DFT results

HSE06 hybrid DFT run on ordered Zr2Si0.75Ge0.25 (P422) finished: V/N = 19.4 Å³ per atom
HSE06 hybrid DFT run on CoPtF6 (R-3), +0.8% biaxial strain in the (10-10) plane finished: V/N = 13.1 Å³ per atom; vs measured: unstrained CoPtF6 (R-3): volume = 12.46 Å³/atom (diffraction)
r2SCAN meta-GGA run on PbFBr (P4/nmm) finished: V/N = 22.5 Å³ per atom; vs measured: volume = 22.10 Å³/atom (diffraction)
DFT (PBEsol) run on Li7Zn (Fm-3m) finished: V/N = 17.6 Å³ per atom
r2SCAN meta-GGA run on Sr3Al2As3P (C2), +1.2% uniaxial strain along [100] finished: V/N = 26.6 Å³ per atom
DFT (PBEsol) run on AgCuSb (P4/nmm) finished: V/N = 18.2 Å³ per atom
r2SCAN meta-GGA run on BeCu2SnS4 (I-42m) finished: V/N = 18.3 Å³ per atom
r2SCAN meta-GGA run on ordered LaZnAs0.75P0.25 (Imm2) finished: V/N = 22.1 Å³ per atom
GAM run on Cu6InSn (P-6m2) finished: V/N = 14.9 Å³ per atom
CHGNet 0.3.0 (machine-learned potential) run on In3Al3NP5 (P3m1) finished: V/N = 21.5 Å³ per atom
DFT-LDA run on CaCd2La (Fm-3m) finished: V/N = 26.7 Å³ per atom
PET-MAD-S 1.6 (machine-learned potential) run on BaCu2O2 (I41/amd) finished: V/N = 16.5 Å³ per atom; vs measured: volume = 16.48 Å³/atom (diffraction)
DFT (PBEsol) run on ordered Al1.5Ga0.5CO (Fmm2), -1.6% uniaxial strain along [010] finished: V/N = 11.4 Å³ per atom
DFT-LDA run on K2TlInCl8 (I-4), at 1 GPa finished: V/N = 26.1 Å³ per atom
MS1 run on NbSiAs (P4/nmm) finished: V/N = 16.0 Å³ per atom; vs measured: volume = 16.04 Å³/atom (diffraction)
AM05 run on Mg3Au2Ag (P4/mmm) finished: V/N = 17.4 Å³ per atom
HSE06 hybrid DFT run on Ca3MgPAsI2 (Pm) finished: V/N = 29.7 Å³ per atom
r2SCAN+rVV10 run on TaCrMn (Imma) finished: V/N = 13.5 Å³ per atom
HSEsol run on Ba2TlTaO6 (Fm-3m) finished: V/N = 14.5 Å³ per atom
DFT (PBEsol) run on PdZn (C2/m) finished: V/N = 13.9 Å³ per atom; vs measured: PdZn (P4/mmm): volume = 14.06 Å³/atom (diffraction)
HISS+SOC run on Hf3GaN2 (Immm) finished: V/N = 14.2 Å³ per atom
DFT (PBEsol) run on Nb6Cr (C2/m), +1% uniaxial strain along [100] finished: V/N = 16.7 Å³ per atom
PET-OMat-S (machine-learned potential) run on CaMgAu2 (P4/mmm) finished: V/N = 21.1 Å³ per atom
ωB97X run on Rb2LiIrF6 (Fm-3m) finished: V/N = 14.3 Å³ per atom
DFT-LDA run on MoV2S6 (R-3), +2.4% uniaxial strain along [11-20] finished: V/N = 16.1 Å³ per atom
DFT (PBEsol) run on Cu2HgSnS2Se2 (C2) finished: V/N = 22.4 Å³ per atom
r2SCAN meta-GGA run on Hf2Mn3Ga (R-3m), -0.5% biaxial strain in the (0001) plane finished: V/N = 14.2 Å³ per atom
DFT-LDA run on Mg3Zn3Se5Te (P3m1) finished: V/N = 24.8 Å³ per atom
DFT (PBEsol) run on CaIrSn (P4/nmm), at 1.5 GPa finished: V/N = 22.1 Å³ per atom
SCAN run on osbornite (titanium(III) nitride) finished: V/N = 9.5 Å³ per atom; vs measured: volume = 9.49 Å³/atom (diffraction)
r2SCAN meta-GGA run on Hg2Zn5STe6 (R3m) finished: V/N = 29.1 Å³ per atom
PET-OMAD-S (machine-learned potential) run on MgPb2S3 (Immm) finished: V/N = 23.0 Å³ per atom